Simulation summary

A neutral titanium-on-gallium antisite defect (TiGa) in Ti5Ga2C3 in R-3m, #166 (40-atom supercell, referenced to the pure elements) was studied in SOGGA (remark: doubtful: it includes the strain energy of another functional's geometry), where its formation energy equals 1.58 eV.
The (001) surface of Fe2Pt in I41/amd, #141 (slab thickness = 5.6 Å) was studied in DFT (PBEsol), where its DOS near E_F (about ±0.2 eV) equals 1.005 states/eV per atom, its spin polarization near the Fermi level equals -54.84 % and its largest local magnetic moment (spin contribution) equals 3.017 μ_B.
In experiments on GaSe (P-6m2), the band gap is 2.0 eV (300 K). gallium(II) selenide in P-6m2, #187 was studied in HSE06 hybrid DFT, where its calculated largest gap near E_F equals 1.837 eV and its calculated HOMO-LUMO energy gap ΔE_HL equals 1.837 eV.
Mg2NH in Fd-3m, #227 was studied in r2SCAN meta-GGA, where its cell volume per atom equals 11.0 Å3/atom.
Within r2SCAN+D3(BJ)-ATM+SOC, IrPS3Se in C2/m, #12 is found to have a m_h* (harmonic average over directions) of 1.235 m0.
ditin trioxide in R-3, #148 was studied in HSE06+BSE, where its median optical transition energy equals 5.174 eV.
A neutral vacancy on the lanthanum sublattice (VLa) (12-fold site) in La3Pt4Zn4 in C2/m, #12 (supercell of 33 atoms) was studied in r2SCAN meta-GGA, where its DOS near E_F (about ±0.4 eV) equals 0.468 states/eV per atom.
ZrNbSn2Te2Se6 in Pm, #6 was studied in r2SCAN+D3(BJ), where its DOS near E_F (about ±0.4 eV) equals 0.264 states/eV per atom and its ZrNbSn2Te8–ZrNbSn2Se8 mixing energy (Pm endmembers as reference) equals 7.939 meV per atom.
Within DFT (PBEsol), a neutral vacancy on the vanadium sublattice (v_V) in VTa4NbC6 in P-3m1, #164 (supercell of 48 atoms) is found to have a DOS near E_F (about ±0.4 eV) of 0.343 states/eV per atom.
The (010) surface of α-Rb2Te in Pnma (8.2 Å film) was studied in HSE06 hybrid DFT, where its calculated E_g^dir equals 2.013 eV.
Within DFT (PBEsol), bromine substituting for tellurium (BrTe) (site 1 of 6) in a sheet of Sc2BiSbTe6 (1/12 substitution) (remark: doubtful: the moment doesn't fit the electron count, so bands are partly filled on this k-mesh) is found to have a total spin magnetic moment of the cell of 0.724 μ_B and a largest local magnetic moment (spin contribution) of 0.091 μ_B.
Within r2SCAN+D3(BJ)-ATM, GaAlB2P4 in Cm, #8 is found to have a cell volume per atom of 15.5 Å3/atom.